First-principles data

Crystal  Symmetry  Case  Theory  Result  experimental value
SrYFe₂O₅  P4/mmm, tetragonal  -  r2SCAN meta-GGA  lattice parameter a 3.879 angstrom; c 7.321 angstrom; crystallographic density D_x 5.551 g/cm^3; average nearest-neighbor distance ⟨d_NN⟩ 2.097 angstrom  -
TiMnIrGe  F4̄3m, cubic  -  r2SCAN meta-GGA  lattice parameter a 5.969 angstrom; crystallographic density D_x 11.48 g/cm^3; average nearest-neighbor distance ⟨d_NN⟩ 2.585 angstrom  -
CoPtPdNi₅  P4/mmm, tetragonal  +0.5% strain applied along the [110] axis  DFT (PBEsol)  lattice parameter a 3.677 angstrom; c 6.882 angstrom; crystallographic density D_x 11.67 g/cm^3; average nearest-neighbor distance ⟨d_NN⟩ 2.469 angstrom; shortest bond length from Ni to its first coordination sphere 2.428 angstrom; longest Ni–X distance (X = first-shell neighbor) 2.612 angstrom  -
Hf₂PtS₂Se₄  Cm, monoclinic  +1% strain applied along the [001] axis  r2SCAN+D3(BJ)  lattice parameter a 13.76 angstrom; lattice constant b 3.677 angstrom; c 8.699 angstrom; crystallographic density D_x 7.381 g/cm^3; average nearest-neighbor distance ⟨d_NN⟩ 2.513 angstrom; shortest bond length from Se to its first coordination sphere 2.516 angstrom  -
Ba₂SiO₄  P2₁/m, monoclinic  -1.2% (100) biaxial strain  HSE06 hybrid DFT  lattice parameter a 5.903 angstrom; lattice constant b 5.655 angstrom; c 7.685 angstrom; crystallographic density D_x 4.877 g/cm^3; average nearest-neighbor distance ⟨d_NN⟩ 1.922 angstrom; shortest bond length from Si to its first coordination sphere 1.631 angstrom  unstrained Ba2SiO4 (Pnma): density = 5.48 g/cm³ (Eu2+-activated phosphor)
La₄Y₃AlO₁₂  P1̄, triclinic  +1.2% (100) biaxial strain  r2SCAN meta-GGA  lattice parameter a 5.671 angstrom; lattice constant b 5.998 angstrom; c 8.487 angstrom; crystallographic density D_x 5.991 g/cm^3; average nearest-neighbor distance ⟨d_NN⟩ 2.166 angstrom; shortest bond length from Al to its first coordination sphere 1.949 angstrom  -
KSrCO₃F  P6̄m2, hexagonal  -2% (0001) biaxial strain  DFT (PBEsol)  lattice parameter a 5.133 angstrom; c 4.730 angstrom; crystallographic density D_x 3.165 g/cm^3; average nearest-neighbor distance ⟨d_NN⟩ 1.830 angstrom; shortest bond length from F to its first coordination sphere 2.365 angstrom; longest F–X distance (X = first-shell neighbor) 2.365 angstrom  unstrained KSrCO3F (P-6m2): a = 5.26, c = 4.696 Å (293 K, diffraction)
Ba₂MgAgAl₄  C2/m, monoclinic  -  r2SCAN meta-GGA  lattice parameter a 12.81 angstrom; lattice constant b 4.536 angstrom; c 8.067 angstrom; crystallographic density D_x 3.746 g/cm^3; average nearest-neighbor distance ⟨d_NN⟩ 2.909 angstrom; interaxial angle β in the conventional cell 103.3 °  -
Hg₃TeSe₂  Cmc2₁, orthorhombic  -  r2SCAN meta-GGA  lattice parameter a 13.40 angstrom; lattice constant b 7.724 angstrom; c 7.327 angstrom; crystallographic density D_x 7.773 g/cm^3; average nearest-neighbor distance ⟨d_NN⟩ 2.713 angstrom; shortest bond length from Se to its first coordination sphere 2.687 angstrom  -
Ti₂FeNi₉  P4/mmm, tetragonal  -  DFT (PBEsol)  lattice parameter a 3.541 angstrom; c 10.58 angstrom; crystallographic density D_x 8.507 g/cm^3; average nearest-neighbor distance ⟨d_NN⟩ 2.486 angstrom  -
Ba₂ZnS₃  Pnma, orthorhombic  -  HSE06 hybrid DFT  lattice parameter a 12.07 angstrom; lattice constant b 4.218 angstrom; c 12.67 angstrom; crystallographic density D_x 4.491 g/cm^3; average nearest-neighbor distance ⟨d_NN⟩ 2.631 angstrom; shortest bond length from S to its first coordination sphere 2.320 angstrom  a = 12.05, b = 4.21, c = 12.65 Å (diffraction, on the paper's own axes), density = 4.5 g/cm³ (orthorhombic, experimental)
Pd₂PtCd₂O₈  C2/m, monoclinic  -  r2SCAN meta-GGA  lattice parameter a 10.82 angstrom; lattice constant b 6.109 angstrom; c 5.249 angstrom; crystallographic density D_x 7.690 g/cm^3; average nearest-neighbor distance ⟨d_NN⟩ 2.036 angstrom; interaxial angle β in the conventional cell 108.7 °  -